Pb2Au (I4/mcm) was studied in DFT-PBEsol, where its volume per atom equals 26.6 Å^3/atom. Experiment gives it a volume of 25.13 Å³/atom (diffraction).

B1 titanium carbide was studied in DFT-PBE, where its incompressibility equals 254 GPa. When it is measured, the bulk modulus is 240.1 GPa.

Within DFT-PBE, NbRuBa2O6 (P4/mmm) (+2.4% (110) biaxial strain) is found to have a net spin moment of 0.14 Bohr magnetons per atom.

CdSn3O4 (Cm) was studied in rev-vdW-DF2, where its mean bond length between the Cd site and its 2 nearest neighbours equals 2.282 Å.

Within DFT-r2SCAN, wurtzite copper(I) chloride (P63mc) is found to have a harmonic average of the effective mass of holes over crystal directions of 1.177 m_0. Measurements on CuCl (F-43m) find a hole mass of 2 m_e (experimental value from a literature table).

Ti2CuLaO6 (P4/mmm) was studied in DFT-PBE (remark: doubtful), where its harmonic average of the effective mass of holes over crystal directions equals 3.876 m_0.

Within SevenNet-l3i5 (machine-learned potential), Na6Cl5Br (Cmmm) (-1% (010) biaxial strain) is found to have a volume per atom of 23.5 Å^3/atom.

Within revPBE, Na5In3O4 (Pmm2) (ε_[010] = +0.5%, uniaxial) (remark: doubtful) is found to have a mean density of states in a window of roughly ±0.4 eV centred on EF of 0.125 states/eV per atom.

ordered Zr0.5Ti0.5O2 (Cmmm) (+1.6% (100) biaxial strain) was studied in DFT-PBE, where its distance from titanium to the furthest atom in its first coordination sphere equals 2.041 Å and its εzz (z normal to the (100) plane) equals -0.742 %.

Within AM05, ReW3V4Zr4 (C2/m) (ε_[100] = -1%, uniaxial) is found to have a mean density of states in a window of roughly ±0.4 eV centred on EF of 0.920 states/eV per atom, a strain energy of 0.819 meV atom⁻¹ and a uniaxial stress σ (positive in tension) of -1.639 GPa.

A sheet of gallium selenide (uniaxial strain εxx = -1%, x ∥ shortest lattice vector) was studied in DFT-PBE, where its calculated Eg equals 1.88 eV.

CoAuIn2 (Cmmm) (+3% biaxial strain in the (100) plane, other dimensions held) was studied in DFT-PBE (remark: doubtful), where its largest on-site spin moment equals 1.448 μ_B.

Within DFT-PBE, NiPtCoFe (Pmmm) (-1% (001) biaxial strain) is found to have a lattice parameter a of 3.606 Å, a lattice parameter b of 3.627 Å, a c of 3.784 Å, a D_calc of 12.37 g cm⁻³, an average nearest-neighbor distance of 2.557 Å and a shortest Co–neighbor distance in the first coordination shell of 2.557 Å.

ordered Sn0.2Si0.8C (P3m1) was studied in GFN1-xTB (tight binding), where its incompressibility equals 199 GPa.

Within PBE+U, NiPb2F6 (Cmce) is found to have a largest on-site spin moment of 1.840 μ_B.

Within AM05, Al2GaScN4 (Cm) (remark: doubtful: it includes the strain energy of another functional's geometry) is found to have a formation energy from the elements of -1.31 eV atom⁻¹.

AlAg (Pm) (+3% (001) biaxial strain) was studied in MS2, where its mean density of states in a window of roughly ±0.2 eV centred on EF equals 0.295 states/eV per atom.

AlGaIn2Sb4 (P3m1) was studied in DFT-PBEsol, where its mean density of states in a window of roughly ±0.2 eV centred on EF equals 0.027 states/eV per atom.

Within DFT-PBE, NbSi7C4Ge4 (P3m1) is found to have a mean density of states in a window of roughly ±0.4 eV centred on EF of 0.292 states/eV per atom.

AlIn2ScO6 (Cm) (-2% (010) biaxial strain) was studied in SevenNet-0+D3(BJ) (machine-learned potential), where its strain energy equals 8.093 meV atom⁻¹ and its average of the two in-plane principal stresses (tension taken as positive) equals -5.506 GPa.

Within DFT-PBE, TiVO4 (Cmmm) (+1% biaxial strain in the (001) plane) is found to have a volume per atom of 10.5 Å^3/atom.

TiBr4 (C2/c) (+2.4% biaxial strain in the (001) plane) was studied in PBE+D3(BJ), where its calculated Eg equals 1.72 eV.

Within rSCAN, Zn2MgTe3 (P3m1) is found to have a calculated Eg of 1.86 eV.

Within DFT-HSE06, NbTaFe2O8 (Imm2) (remark: not the ground state) is found to have a largest on-site spin moment of 4.251 μ_B.

Within rev-vdW-DF2, Cu2Ge2Se3Te (Pm) is found to have a mean first-shell distance at the Cu site of 2.868 Å.

GeSi3C3Sn (P3m1) (-1.5% (0001) biaxial strain) was studied in DFT-PBEsol, where its mean density of states in a window of roughly ±0.2 eV centred on EF equals 0.188 states/eV per atom and its average of the two in-plane principal stresses (tension taken as positive) equals -4.777 GPa.

Within PET-OMat-S (machine-learned potential), W2ZnCdO8 (P2) (ε_[010] = -3%, uniaxial) is found to have a volume per atom of 12.3 Å^3/atom.

ZnCd2Se3 (I-4m2) was studied in DFT-PBE, where its elastic constant C33 equals 64.94 GPa, its elastic constant C44 equals 24.11 GPa, its Hill-averaged Poisson ratio equals 0.336, its aggregate compressional wave velocity VP equals 3.700 km/s, its polycrystalline shear wave velocity equals 1.838 km/s and its Debye characteristic temperature from elastic data equals 203.1 K.

RbAg2I3 (Cmcm) was studied in DFT (LDA), where its calculated Eg^dir equals 1.948 eV.

Within HSE06@PBE, Mo2S3Te (P3m1) is found to have a calculated Eg of 0.84 eV.

Within PET-MAD-S 1.6 (machine-learned potential), InKTe2 (I4/mcm) (+1.5% (110) biaxial strain) is found to have a strain energy of 2.271 meV atom⁻¹ and an average of the two in-plane principal stresses (tension taken as positive) of 0.669 GPa.

ordered WS0.5Se1.5 (P3m1) was studied in GFN1-xTB (tight binding), where its volume per atom equals 18.3 Å^3/atom.